CaSc2O4 (Pnma) was studied in r²SCAN+rVV10, where its shear modulus of elasticity equals 94 GPa and its elastic modulus equals 236 GPa.

Within r2SCAN, CaMgSi (#129) is found to have a cell volume per atom of 23.3 Å3/atom. When CaMgSi (Pnma) is measured, the volume is 22.68 Å³/atom (100 K, diffraction).

Within HSE06, BaNb2O6 (#55) is found to have a calculated band gap of 4.08 eV. Measurements on BaNb2O6 (C2221) find a band gap of 3.77 eV (powder, diffuse reflectance).

Within a learned potential (on structures that it relaxed and DFT didn't), Sr(NO3)2 (Pa-3) (ion: H, by: interstitial, directions: 3) is found to have a ML-potential 3D percolation barrier for interstitial H migration of 0.27 eV.